Simulation summary

When antimony sulphoiodide in Pnma (+0.75% uniaxial strain along [001]) is calculated with PBE+D3(BJ), the energy relative to the unstrained cell is 0.106 meV/atom and the uniaxial stress, positive in tension is 0.181 GPa.

When TiMo2Ni9 in R3m is calculated with DFT-PBE, the computed band gap is 0.00 eV.

When Pt4Ni2Ge3 in Amm2 (+1% uniaxial strain along [001]) is calculated with DFT-PBEsol (remark: doubtful), the density of states within about 0.2 eV of the Fermi level is 0.276 states/eV per atom.

We ran DFT-PBE on Ga2NAs in R3m (-0.75% uniaxial strain along [1-100]) and found that its volume is 17.4 Å³ per atom.

We ran DFT-PBE on a nanosheet of ZrSSe (remark: doubtful) and found that its ionization potential is 6.48 eV.

When cesium hexachlorotungstate(IV) in Fm-3m (on the lattice of Rb2WCl6) is calculated with PW91, the density of states within about 0.2 eV of the Fermi level is 1.204 states/eV per atom.

When BaNi2PAs in P4mm (spins alternating (001) planes) is calculated with TPSS, the net magnetic moment is 0.00 μB per atom.

We ran DFT (LDA) on RuPt2NiSi2 in R-3m (at 5 GPa) and found that its volume is 13.9 Å³ per atom.

We ran DFT-r2SCAN on Ac2ZnSn in Fm-3m and found that its lowest optical phonon at the zone centre (negative if imaginary) is 80.92 cm⁻¹.

When indium(II) telluride in R3m (+2.4% biaxial strain in the (0001) plane) is calculated with PBE+D3(BJ), the volume is 35.8 Å³ per atom. Experimentally, unstrained InTe (Fm-3m) has a volume of 29.22 Å³/atom (diffraction).

We ran DFT-PBE on ScGaAlN3 in P3m1 and found that its hole mass (harmonic mean over directions) is 0.759 m_e.

We ran DFT-PBEsol on spinel MgRh2O4 and found that its volume is 11.1 Å³ per atom. In the lab, it shows a volume of 11.08 Å³/atom (diffraction).

When WMoN2 in P-3m1 is calculated with PET-OMat-S (machine-learned potential), the volume is 10.1 Å³ per atom.

We ran DFT-PBEsol on Cu4S2SeTe in P3m1 and found that its density of states within about 0.2 eV of the Fermi level is 0.698 states/eV per atom.

We ran DFT-r2SCAN on a nanosheet of ZrSnSe4 and found that its density of states within about 0.2 eV of the Fermi level is 0.159 states/eV per atom.

When NiHgO4 in Amm2 is calculated with DFT (LDA), the density of states within about 0.2 eV of the Fermi level is 0.500 states/eV per atom and the largest spin moment on one atom is 0.000 μB.

When Sr2TiSnO6 in Fm-3m is calculated with DFT-PBEsol, the density is 5.764 g/cm³, the mean distance to the nearest neighbour is 2.126 Å, the lattice constant a is 7.961 Å and the mean distance from the Ti site to its 6 nearest neighbours is 1.942 Å.

We ran DFT-PBE on ScGaAl2N4 in Cm and found that its shortest distance from Al to its first shell of neighbours is 1.889 Å and its longest distance from Al to its first shell of neighbours is 1.979 Å.

We ran DFT-PBEsol on Ba2ZrTiO6 in P4/mmm and found that its computed smallest direct gap is 1.956 eV.

We ran DFT-PBEsol on MgSnAs2 in R3m (-4.5% uniaxial strain along [0001], other dimensions held) and found that its energy relative to the unstrained cell is 12.41 meV/atom and its uniaxial stress, positive in tension is -3.195 GPa.

When CoWP in Pnma (+2.4% biaxial strain in the (001) plane, other dimensions held) is calculated with DFT-PBEsol, the density of states within about 0.4 eV of the Fermi level is 0.652 states/eV per atom.

When SrCu2S2 in I4/mmm is calculated with AM05 (remark: without LO-TO splitting), the highest zone-center phonon frequency is 306 cm⁻¹.

We ran DFT-r2SCAN on Ba3Fe2O6 in I4/mmm and found that its largest spin moment on one atom is 3.880 μB.

We ran DFT-r2SCAN on MnCo6Pt in P4/mmm (+1.5% biaxial strain in the (100) plane) and found that its net magnetic moment is 1.86 μB per atom.

We ran DFT-PBEsol on TaNb2WO8 in P-1 (-1% uniaxial strain along [010]) and found that its volume is 11.4 Å³ per atom.

When Ga3AlP3As in Cm (+1.6% biaxial strain in the (001) plane) is calculated with PET-OMAD-S+D3(BJ) (machine-learned potential), the volume is 20.5 Å³ per atom.

When K2CdH2Br2 in P4/mmm is calculated with PBE+D3, the computed smallest direct gap is 2.825 eV.

When a nanosheet of ScSbSe2Te (+2% biaxial strain in its plane) is calculated with DFT (LDA) (remark: without LO-TO splitting), the highest zone-center phonon frequency is 248 cm⁻¹.

We ran PET-OMat-S (machine-learned potential) on In2PAs in Cm and found that its volume is 28.0 Å³ per atom.

We ran rVV10 on TaNbS4 in P-6m2 (+2.4% biaxial strain in the (0001) plane, other dimensions held) and found that its mean distance to the nearest neighbour is 2.524 Å, its shortest distance from Ta to its first shell of neighbours is 2.524 Å and its longest distance from Ta to its first shell of neighbours is 2.524 Å.

When hcp elemental magnesium in P63/mmc (-2.4% biaxial strain in the (11-20) plane) is calculated with DFT-r2SCAN (remark: doubtful), the energy relative to the unstrained cell is 7.494 meV/atom.

When sodium bismuth disulfide in R-3m (at 4.5 GPa) is calculated with DFT-PBEsol, the lattice constant a is 3.929 Å, the lattice constant c is 19.32 Å, the density is 5.710 g/cm³ and the mean distance to the nearest neighbour is 2.780 Å.